DFT-r2SCAN run on Ge5C3 (P-43m) finished: volume = 14.5 Å³/atom
MACE-MPA-0 (machine-learned potential) run on ordered In0.2Ga0.4Al0.4N (Cm), V_Ga^× (site 2 of 2), pure-element reservoirs, 30-atom supercell finished: formation energy = 7.00 eV
DFT-PBEsol run on MoP2 (010) (Cmc2_1), t_film = 22.3 Å finished: density of states within about 0.2 eV of the Fermi level = 0.218 states/eV per atom
DFT (LDA) run on BiSbTe3, 2D sheet finished: theoretical widest gap near the Fermi level = 0.757 eV, theoretical gap between filled and empty levels = 0.757 eV
DFT (LDA) run on GeBi2Te4 (R-3m), 2D sheet, thickness 1 layer finished: cleavage energy = 0.28 J/m2
rVV10 run on MoO3-II, 2D sheet, number of layers: 3 finished: hole mass (harmonic mean over directions) = 1.211 m_e
DFT-PBE run on GdVO4 (110) (I4_1/amd), t_film = 7.7 Å finished: theoretical band gap = 2.63 eV
SevenNet-0 (machine-learned potential) run on monoclinic HfO2 (010), t_film = 5.2 Å finished: surface energy = 2.29 J/m2
DFT-r2SCAN run on ordered PbSe0.4Te0.6 (C2/m) finished: theoretical band gap = 0.72 eV
DFT-PBE run on HgSiN2 (P3m1), (11-20) surface, 9.4 Å film (remark: doubtful: the cells may differ in a second way, such as a distortion that only some of them made, so their differences needn't come from the stated change) finished: mean distance to the nearest neighbour = 1.826 Å, distance between the film's outermost nuclei = 8.788 Å, shortest distance between two atoms = 1.689 Å
DFT-PBEsol run on Sc4Sb4SeS5Te6, sheet finished: energy of mixing from Sc2Sb2Se3Te3 and Sc2Sb2S3Te3 as such sheets = -3.401 meV/atom
PET-OMAD-S (machine-learned potential) run on In2GaTe2Se (P3m1) finished: volume = 26.1 Å³/atom
DFT-PBE run on CsLaNF (R3m), (11-20) surface, 5.8 Å film finished: mean distance to the nearest neighbour = 2.451 Å, distance between the film's outermost nuclei = 6.948 Å, shortest distance between two atoms = 2.203 Å
PBE+D3(BJ) run on Bi2InSbTeSe5 (Cm) finished: volume = 28.2 Å³/atom
PBE+D3(BJ) run on TeSe2 (C2) (remark: doubtful: it relaxed to a cell whose proportions differ from the given one's by over 8%) finished: energy of mixing from Se and Te in the P3121 structure = -23.47 meV/atom
MACE-MPA-0+D3(BJ) (machine-learned potential) run on SiGeN2O (Cc) finished: formation energy = -1.25 eV/atom
DFT (LDA) run on PtCuAl4 (I422), (100) surface, 12.1 Å film finished: surface energy = 1.62 J/m2
PBE+D3(BJ) run on Ga2AlSbAs2 (Imm2), (010) surface, 8.3 Å film (remark: doubtful: it includes the strain energy of another functional's geometry) finished: surface energy = 0.76 J/m2
DFT-PBEsol run on corundum V2O3 (0001), t_film = 4.7 Å finished: surface energy = 1.84 J/m2
DFT (LDA) run on InGaAl2N4 (Pm), neutral In-on-Ga antisite, 32-atom cell finished: theoretical widest gap near the Fermi level = 1.865 eV, theoretical gap between filled and empty levels = 1.865 eV
DFT (LDA) run on Zn2SeTe (P3m1), (11-20) surface, 4.1 Å film finished: mean distance to the nearest neighbour = 2.393 Å, distance between the film's outermost nuclei = 2.729 Å, shortest distance between two atoms = 2.344 Å
DFT-PBEsol run on Pt2Si (I4/mmm), (101) surface, 16.4 Å film finished: density of states within about 0.2 eV of the Fermi level = 0.292 states/eV per atom
RPBE run on V2CoNiSiGe (I2_12_12_1) finished: magnetic moment = 0.14 μB/atom
SevenNet-l3i5 (machine-learned potential) run on TaNbCN (Pmm2), V_C^× (next to 2 Nb and 4 Ta), pure-element reservoirs, 32-atom supercell finished: formation energy = 1.10 eV
revPBE run on AuAg (Pmmn), (010) surface, 12.1 Å film (remark: doubtful: it includes the strain energy of another functional's geometry) finished: surface energy = 0.64 J/m2
DFT-PBE run on WGeSi (I4mm), (110) surface, 11.5 Å film (remark: doubtful) finished: density of states within about 0.2 eV of the Fermi level = 0.583 states/eV per atom
PET-OMAD-S (machine-learned potential) run on MoOs (P-6m2) finished: volume = 14.6 Å³/atom
bond-order (force field) run on 2H-GaAs finished: volume = 22.7 Å³/atom [experiment: GaAs (F-43m): volume = 22.59 Å³/atom (diffraction)]
SevenNet-0+D3(BJ) (machine-learned potential) run on ordered In0.25Ga0.75Se0.75S0.25 (P3m1) finished: bulk modulus = 30 GPa
PBE+D3(BJ) run on O1-NiO2 (P-3m1), sheet, 2 layers finished: electron effective mass = 0.91 m_e
HSE06@PBE run on wurtzite CdTe finished: theoretical smallest direct gap = 1.615 eV [experiment: CdTe (P63mc): band gap = 1.47 eV (film, UV-Vis absorption)]
PBE+rVV10L run on Mg2ZnO3, thin (001)-oriented layer, ≈9-Å-thick layer, film plane {110} in the underlying cubic frame finished: ionization potential = 4.44 eV